First-principles data

r²SCAN+rVV10 predicts that P42/nmc ZrO2(001) on P4/nmm NaMgAs(001) has a work of interfacial separation of 0.357 J/m2, a minimum interfacial distance of 2.32 Å and an interface dipole potential step ΔV of 0.643 eV. r²SCAN+rVV10 with HSE06 band edges predicts that Fm$\bar{3}$m CdF$_2$ (110) grown on Pm$\bar{3}$m Sr$_3$BiN (110) has a barrier height for holes going from CdF$_2$ to Sr$_3$BiN of -5.30 eV and a barrier height for electrons going from Sr$_3$BiN to CdF$_2$ of -0.797 eV. r²SCAN+rVV10 with HSE06 band edges gives R$\bar{3}$m CdCN$_2$ (01$\bar{1}$2) grown on P4$_2$/mnm TiO$_2$ (110) a barrier height for holes going from CdCN$_2$ to TiO$_2$ of 1.44 eV and a barrier height for electrons going from TiO$_2$ to CdCN$_2$ of 1.66 eV. r²SCAN+rVV10 gives Pnnm Pd2B(010) on Pnma BaSi2O5(100) (remark: this method failed a lab check: work of separation) a work of interfacial separation of 0.796 J/m2. r²SCAN+DMFT at 600 K gives tetragonal CrIrO$_4$ (I4$_1$md) (double counting: following, kelvin: 600) a magnetic-ion PDOS normalized to the total DOS at the poorer DMFT gap edge (0 when the gap is absent or determined by a wide band) of 0.00 %. r²SCAN+rVV10 predicts that a film of Pnma Ca$_2$Ge (001) on R$\bar{3}$m Ba$_2$PCl (01$\bar{1}$2), lattice match 2 has a work of interfacial separation of 1.09 J/m2, a minimum interfacial distance of 2.97 Å and an interface dipole potential step ΔV of 2.61 eV. r²SCAN+rVV10 gives a film of Fm$\bar{3}$m LiBr (110) on I$\bar{4}$2d CuGaS$_2$ (110) a work of interfacial separation of 0.654 J/m2, a minimum interfacial distance of 2.51 Å and an interface dipole potential step ΔV of -0.935 eV. r²SCAN+rVV10 predicts that Pm-3m KHgF3(110) on P63/mmc MoTe2(0001) has a work of interfacial separation of 0.331 J/m2, a minimum interfacial distance of 2.93 Å and an interface dipole potential step ΔV of 0.384 eV. r²SCAN+rVV10 predicts that AgMg (110) on a TaN-terminated Ta$_2$N (11$\bar{2}$1) (ε-Fe2N structure) substrate has a work of separation (WoS) of 2.35 J/m2, an adhesion work (no more than twice the surface energy of the metal) of 2.18 J/m2, a contact angle θ of 0 ° and an interfacial distance of 2.27 Å. r²SCAN+rVV10 predicts that a film of Fm$\bar{3}$m SrTe (100) on F$\bar{4}$3m NdPdBi (100) has a work of interfacial separation of 1.27 J/m2, a minimum interfacial distance of 2.93 Å and an interface dipole potential step ΔV of -1.01 eV. r²SCAN+rVV10 predicts that a film of Immm Rb$_2$PtS$_2$ (011) on F$\bar{4}$3m AlP (110) has a work of interfacial separation of 0.294 J/m2, a minimum interfacial distance of 3.35 Å and an interface dipole potential step ΔV of -1.74 eV. r²SCAN+rVV10 with HSE06 band edges predicts that P63/mmc TaS2(0001) on Pm-3m ScF3(110) (remark: this method failed a lab check: a barrier's change between two metals on one substrate) has an n-type barrier height of 2.91 eV and a p-type barrier height of 5.88 eV. r²SCAN+rVV10 predicts that I41/amd Sn(100) on P21/m Ir4Si5(001) has a work of interfacial separation of 1.88 J/m2, a minimum interfacial distance of 2.70 Å and a ΔΦ (Sn relative to Ir$_4$Si$_5$) of -0.698 eV. r²SCAN with HSE06 band edges gives AuMg on amorphous HfO2 (remark: a learned potential made the glass; doubtful) a p-type barrier height of 4.32 eV. r²SCAN+rVV10 predicts that P42/mnm TaO2(100) on P21/m HfTe3(001) has a work of interfacial separation of 0.266 J/m2, a minimum interfacial distance of 3.18 Å and a ΔΦ (TaO$_2$ relative to HfTe$_3$) of -0.264 eV. r²SCAN+rVV10 gives Pna21 ZnCl2(100) on C2/c BiVO4(110) a work of interfacial separation of 0.619 J/m2, a minimum interfacial distance of 1.92 Å and an interface dipole potential step ΔV of 1.42 eV. r²SCAN predicts that an Al$_3$Pb gate on HfO$_2$ (remark: a learned potential made the glass) has a separated-electrode WF of 4.07 eV and a work of separation W$_{sep}$ without relaxation of 1.59 J/m2. r²SCAN+rVV10 gives a film of I4/mcm Hf$_2$Ge (112) on P2$_1$/c MoO$_2$ (10$\bar{1}$) a work of interfacial separation of 3.46 J/m2, a minimum interfacial distance of 2.01 Å and a ΔΦ (Hf$_2$Ge relative to MoO$_2$) of -1.07 eV. r²SCAN+rVV10 gives a film of R$\bar{3}$m KBiS$_2$ (10$\bar{1}$4) on P$\bar{3}$m1 BaMg$_2$P$_2$ (10$\bar{1}$1) a work of interfacial separation of 0.740 J/m2, a minimum interfacial distance of 2.47 Å and an interface dipole potential step ΔV of 0.198 eV. r²SCAN gives tetragonal Ni$_2$B (I4/mcm) a volume of 9 Å³ per atom. In experiments on it, the volume is 8.82 Å³/atom (diffraction). r²SCAN+rVV10 gives a film of P4/mmm TiAlN$_2$ (110) [rock salt (100)] on P6$_3$/mmc LiO (10$\bar{1}$0) (remark: this method failed a lab check: work of separation) a work of interfacial separation of 4.18 J/m2. r²SCAN+rVV10 gives a film of P$\bar{3}$m1 Co$_2$AlSi$_2$ (01$\bar{1}$1) on P2$_1$/c MoO$_2$ (010), lattice match 2 a work of interfacial separation of 1.70 J/m2, a minimum interfacial distance of 1.68 Å and a ΔΦ (Co$_2$AlSi$_2$ relative to MoO$_2$) of -1.47 eV. r²SCAN+rVV10 with HSE06 band edges gives P3$_1$21 Se (10$\bar{1}$0) grown on P$\bar{3}$m1 HfS$_2$ (0001) a barrier height for holes going from Se to HfS$_2$ of 1.25 eV and a barrier height for electrons going from HfS$_2$ to Se of 0.975 eV. r²SCAN predicts that tetragonal Ti$_3$Ge$_2$ (P4/mbm) has a volume of 16 Å³ per atom. r²SCAN+rVV10 with HSE06 band edges gives Pm$\bar{3}$m TaIr$_3$ (111)/R3m MoS$_2$ (0001) (remark: this method failed a lab check: a barrier's change between two metals on one substrate) an n-type barrier height of 0.481 eV and a p-type barrier height of 0.930 eV. r²SCAN+rVV10 gives Ga(010) on ZrO2(100) (polar orthorhombic hafnia structure) an interfacial distance of 1.69 Å. r²SCAN+rVV10 gives Pd (001) on a TiN (001) (rock salt structure) substrate a work of separation (WoS) of 2.82 J/m2, an adhesion work (no more than twice the surface energy of the metal) of 2.82 J/m2, a contact angle θ of 70.0 ° and an interfacial distance of 2.09 Å. r²SCAN+rVV10 predicts that a film of P6$_3$/mmc Zr (10$\bar{1}$0) on Pnma Ir$_2$Si (001), lattice match 3 has a work of interfacial separation of 5.26 J/m2, a minimum interfacial distance of 2.53 Å and a ΔΦ (Zr relative to Ir$_2$Si) of -1.18 eV. r²SCAN+rVV10 gives a Mo$_{0.75}$W$_{0.25}$Se$_2$/HfSSe heterobilayer an areal binding energy of 15.7 meV Å⁻², an interlayer distance of 3.52 Å and a potential step due to the interface dipole of -0.0533 eV. r²SCAN+rVV10 gives a film of Pm$\bar{3}$m ScRh$_3$ (110) on I$\bar{4}$2d CuAlS$_2$ (101) a minimum interfacial distance of 2.26 Å and an interface dipole potential step ΔV of -0.592 eV. r²SCAN+rVV10 predicts that a film of R$\bar{3}$m KLaO$_2$ (0001) on Fm$\bar{3}$m CeO$_2$ (111) has a work of interfacial separation of 0.384 J/m2, a minimum interfacial distance of 3.09 Å and an interface dipole potential step ΔV of -2.31 eV. r²SCAN+rVV10 with HSE06 band edges gives F$\bar{4}$3m GaSb (110) grown on Fm$\bar{3}$m PbS (110), lattice match 3 a barrier height for holes going from GaSb to PbS of 0.726 eV and a barrier height for electrons going from PbS to GaSb of 0.897 eV.